First-principles data

In the lab, unstrained Ag (Fm-3m) shows a band gap of 0 eV (a metal, no gap). At the PBE+rVV10L level, 2H-metallic silver (+2% uniaxial strain along [1-100]) shows a theoretical band gap of 0.00 eV.
According to LDA (VWN), CsYTe2 (space group R-3m) has a theoretical band gap of 1.07 eV.